First-principles data

tetragonal Ni₂LuB₂C (No. 139); rSCAN; DOS near E_F (about ±0.2 eV): 0.486 states/eV per atom
monoclinic PdPtTe₂S₂ (No. 6), -0.8% biaxial strain in the (001) plane; optB88-vdW; DOS near E_F (about ±0.2 eV): 0.244 states/eV per atom; strain-induced change in total energy: 0.349 meV/atom; average in-plane stress (tensile positive): 0.178 GPa
orthorhombic Cs₄Ge₃S₃ (No. 42), at 1.5 GPa; revTPSS; computed band gap: 0.0 eV
lime (CaO); DFT-LDA; atomic volume: 13 Å³ per atom; vs experiment: volume 13.94 Å³/atom (298 K, diffraction)
tetragonal NbZrSr₂O₆ (No. 123); MACE-MPA-0 (machine-learned potential); isotropic shear modulus μ (Hill approximation): 77.58 GPa; E_Hill: 200.2 GPa; Poisson's ratio (Hill): 0.290; polycrystalline longitudinal elastic wave velocity v_l: 7.016 km/s; shear sound speed (polycrystalline): 3.816 km/s; Debye temperature from elastic constants: 523.5 K
ScB3N4 (Imm2), at 3 GPa; HSE06 hybrid DFT; computed direct band gap: 3.132 eV
orthorhombic Sn₄La₃ (No. 63), -0.75% uniaxial strain along [010]; MACE-MPA-0 (machine-learned potential); strain-induced change in total energy: 0.394 meV/atom; uniaxial stress σ (positive in tension): -0.549 GPa
CaAuAs (P63/mmc), +2% biaxial strain in the (10-10) plane; vdW-DF-cx; strain-induced change in total energy: 5.886 meV/atom; average in-plane stress (tensile positive): 2.004 GPa
orthorhombic CuNiCo (No. 44), +3% biaxial strain in the (100) plane; r2SCAN meta-GGA; total magnetic moment per atom: 0.8 μB/atom
rhombohedral GaBP₂ (No. 160); DFT (PBE); density ρ: 3.680 g/cc; mean NN distance: 2.100 Å; unit-cell edge length a: 3.547 Å; cell length c: 35.42 Å; avg. NN distance at the Ga site (4 neighbors): 2.288 Å
hexagonal SnPd₃ (No. 187); DFT-LDA; atomic volume: 16 Å³ per atom; vs experiment: SnPd3 (Pm-3m): volume 15.61 Å³/atom (diffraction)
orthorhombic TaVGe₄ (No. 26), -1% uniaxial strain along [001]; r2SCAN meta-GGA; longest Ta bond length in the first coordination shell: 2.950 Å; ⟨ε_⊥⟩: 0.284 %
trigonal Hf₂As₂S (No. 164); PET-OMAD-S+D3(BJ) (machine-learned potential) (remark: doubtful: it relaxed to a cell whose proportions differ from the given one's by over 8%); softest optical mode frequency at q = 0 (negative if unstable): 49.70 cm-1
YMg (Pm-3m), on the lattice of YZn; PET-OMAD-S (machine-learned potential); polycrystalline longitudinal elastic wave velocity v_l: 5.274 km/s; shear sound speed (polycrystalline): 2.681 km/s; Debye temperature from elastic constants: 320.0 K
monoclinic In₂Ag₂SeTe₃ (No. 6), Pm order with 50% unlike pairs; DFT (PBEsol); formation energy from the elements: -0.2 eV atom⁻¹
monoclinic FeCo₃ (No. 12); DFT (PBE); DOS near E_F (about ±0.2 eV): 0.919 states/eV per atom; Fermi velocity averaged over the Fermi surface: 3.105 10⁵ m/s; near-E_F spin polarization: -66.94 %; maximum local spin moment: 2.633 Bohr magnetons
trigonal GaIn₇TeSe₇ (No. 156); r²SCAN+rVV10; unit-cell edge length a: 4.025 Å; cell length c: 33.76 Å; density ρ: 5.447 g/cc; mean NN distance: 2.641 Å
PtPb3Se2Te2 (Pm); SevenNet-0 (machine-learned potential); bulk modulus B: 29 GPa
monoclinic Sn₂InCu₃Ag₂ (No. 6); PET-MAD-S 1.6 (machine-learned potential); bulk modulus B: 80 GPa
tetragonal Sn₂PbBaO₆ (No. 123), +0.5% uniaxial strain along [001]; DFT (PBE); strain-induced change in total energy: 0.207 meV/atom; uniaxial stress σ (positive in tension): 1.059 GPa
monoclinic Bi₃Li₂NaS₆ (No. 12), -1.5% biaxial strain in the (010) plane; r2SCAN meta-GGA; computed band gap: 1.7 eV
KLuZr2O6 (Pmm2); revPBE (remark: doubtful: it includes the strain energy of another functional's geometry); formation energy from the elements: -3.0 eV atom⁻¹
TiMoH (Cm); DFT (PBE); DOS near E_F (about ±0.2 eV): 0.732 states/eV per atom; Fermi velocity averaged over the Fermi surface: 3.537 10⁵ m/s
hexagonal WS₂ (No. 194), +2.4% biaxial strain in the (0001) plane, other dimensions held; GFN1-xTB (tight binding); softest optical mode frequency at q = 0 (negative if unstable): 20.84 cm-1
rhombohedral KCsCl₂ (No. 166), at 4 GPa; DFT (PBEsol); volume change: -15.16 %
Ba2LaCu3O7 (Pmmm), +1% biaxial strain in the (001) plane; DFT (PBEsol) (remark: doubtful); DOS near E_F (about ±0.4 eV): 0.380 states/eV per atom; strain-induced change in total energy: 2.029 meV/atom
tetragonal CuNiIr₂ (No. 139); DFT (PBE); DOS near E_F (about ±0.2 eV): 1.474 states/eV per atom; Fermi velocity averaged over the Fermi surface: 2.706 10⁵ m/s; orientationally averaged unscreened plasma frequency: 5.277 eV; intraband plasma frequency ω_p (E ∥ ab): 5.601 eV; c-axis unscreened plasma energy: 4.561 eV; orientationally averaged ρλ figure of merit: 5.937 10⁻¹⁶ Ω m²
trigonal Ba₂NF (No. 164), +1.5% biaxial strain in the (0001) plane; DFT (PBE); harmonic average of the effective mass of holes over crystal directions: 2.542 mₑ; strain-induced change in total energy: 3.491 meV/atom; average in-plane stress (tensile positive): 1.641 GPa
monoclinic AlGaO₃ (No. 8), +2% biaxial strain in the (100) plane; DFT (PBE); longest O bond length in the first coordination shell: 2.153 Å; out-of-plane strain normal to (100): -2.199 %
cubic ZrSrO₃, at 4.5 GPa; r2SCAN meta-GGA; computed band gap: 4.0 eV
trigonal MoWSeTe₃ (No. 156), at 1 GPa; rev-vdW-DF2; computed band gap: 0.5 eV
cubic In₂Ge₂O₇ (No. 227), +1% biaxial strain in the (110) plane, other dimensions held; DFT (PBE); strain-induced change in total energy: 2.906 meV/atom; average in-plane stress (tensile positive): 4.100 GPa